compound & space group & case & theory & result & experiment \\
\hline
tetragonal ordered Cd₀.₈Zn₀.₂Se & I4̄, No. 82 & biaxial ε∥ = -3.6%, (001) plane & SCAN0 & computed lowest direct bandgap 2.374 eV & - \\
monoclinic Ca₂MoO₅ & C2, No. 5 & biaxial ε∥ = -0.75%, (001) plane & DFT-HSE06 & computed lowest direct bandgap 4.581 eV; E_strain 0.825 meV/atom; mean biaxial stress (tension positive) -0.930 GPa & - \\
triclinic C₁₂H₁₂N₂Te₂ & P1̄, No. 2 & 3 GPa & RS-DDH & computed lowest direct bandgap 2.577 eV & - \\
monoclinic Al₂SSe₂ & Cc, No. 9 & - & TPSSh & computed lowest direct bandgap 3.594 eV & - \\
indium β-alumina (InAl₁₁O₁₇) & - & (101̄0)-plane biaxial strain: +2%, cell clamped out of plane & DFT-HSE06 & computed lowest direct bandgap 4.846 eV & - \\
PdN2F14 & I4/m & +4.5% biaxial strain in the (001) plane & HSE06+D3 & computed lowest direct bandgap 4.714 eV; E_strain 2.156 meV/atom; mean biaxial stress (tension positive) 0.975 GPa & - \\
orthorhombic BaIn₂B₂O₇ & Cmcm, No. 63 & - & HSEsol & computed lowest direct bandgap 4.634 eV & - \\
tetragonal calcium stannate (CaSnO₃) & I4/mcm, No. 140 & at the lattice parameters of SrSnO₃ & DFT-HSE06 & computed lowest direct bandgap 3.395 eV & - \\
hexagonal La₃CuSnSe₇ & P6₃, No. 173 & - & DFT-HSE06 & computed lowest direct bandgap 2.309 eV & - \\
orthorhombic C₃H₃BrO₂ & Cmc2₁, No. 36 & 1 GPa & HSE06+D3 & computed lowest direct bandgap 4.144 eV; median of the energy distribution of optical transitions 10.48 eV & - \\
orthorhombic Pb₂Zn₂S₃Te & Amm2, No. 38 & - & AM05 & computed lowest direct bandgap 1.019 eV & - \\
monoclinic C₆H₄Br₂O₂Se & Pc, No. 7 & - & DD-r2SCANH & computed lowest direct bandgap 5.434 eV & - \\
monoclinic RbNbP₂O₈ & C2/m, No. 12 & - & DFT-HSE06 & computed lowest direct bandgap 4.394 eV & - \\
tetragonal CsAuSe₂ & P4/mbm, No. 127 & 2 GPa & AK13 & computed lowest direct bandgap 1.844 eV & - \\
YSc2Al2N5 & R3m & - & LAK & computed lowest direct bandgap 1.917 eV & - \\
monoclinic C₂₂H₁₇N & C2, No. 5 & 3 GPa & HSE06+D3 & computed lowest direct bandgap 3.600 eV & - \\
trigonal NaCuCdS₂ & P3m1, No. 156 & 4.5 GPa & DSH & computed lowest direct bandgap 2.159 eV & - \\
monoclinic C₃₀H₁₈ & C2/c, No. 15 & 8 GPa & r2SCAN+D3(BJ) & computed lowest direct bandgap 0.835 eV & - \\
C36H30N4 & P-1 & at 2 GPa & B1WC & computed lowest direct bandgap 1.435 eV & - \\
rhombohedral GeZr₃SnO₁₀ & R3m, No. 160 & at the lattice parameters of HfZr₃SnO₁₀ & DFT-HSE06 & computed lowest direct bandgap 3.817 eV & - \\
rhombohedral cadmium metastannate (CdSnO₃) & R3̄c, No. 167 & biaxial ε∥ = -1%, (0001) plane & DFT-HSE06 & computed lowest direct bandgap 2.571 eV; median of the energy distribution of optical transitions 10.11 eV & unstrained CdSnO3 (Pnma): band gap 3.0 eV (powder) \\
hexagonal CsBrF₂ & P6₃/mmc, No. 194 & - & WC & computed lowest direct bandgap 3.078 eV & - \\
tetragonal LiCd₂GaTe₄ & I4̄2m, No. 121 & - & DD-r2SCANH & computed lowest direct bandgap 2.414 eV & - \\
C2N2O6S2 & C2/c & at 6 GPa & HSE06+D3(BJ) & computed lowest direct bandgap 5.291 eV & - \\
monoclinic CH₃F & P2₁/c, No. 14 & - & HSE06+D3 & computed lowest direct bandgap 9.046 eV & - \\
monoclinic Zn₄SeTe₂S & Cm, No. 8 & +0.8% axial strain in the [001] direction & DSH & computed lowest direct bandgap 2.092 eV & - \\
monoclinic ZrSnPt₂S₈ & C2/m, No. 12 & - & DFT-HSE06 & computed lowest direct bandgap 1.708 eV & - \\
monoclinic Sb₄As₂TeS₃ & Cm, No. 8 & +0.8% axial strain in the [010] direction & HSE06+D3 & computed lowest direct bandgap 0.629 eV; E_strain 0.324 meV/atom; tension-positive uniaxial stress 0.532 GPa & - \\
C5H4F2OS2 & C2/c & +1.5% biaxial strain in the (100) plane & r2SCAN+D3(BJ) & computed lowest direct bandgap 3.563 eV & - \\
BeHgGe2P4 & I-4 & - & HSEsol & computed lowest direct bandgap 1.821 eV & - \\
Cu2ZnTiS4 & Pmn21 & - & CAM-B3LYP & computed lowest direct bandgap 4.801 eV & - \\
monoclinic silica (SiO₂) & C2/m, No. 12 & - & DFT-r2SCAN & computed lowest direct bandgap 6.325 eV & SiO2 (P42/mnm): optical gap 8.75 eV (single crystal, 290 K, optical absorption threshold) \\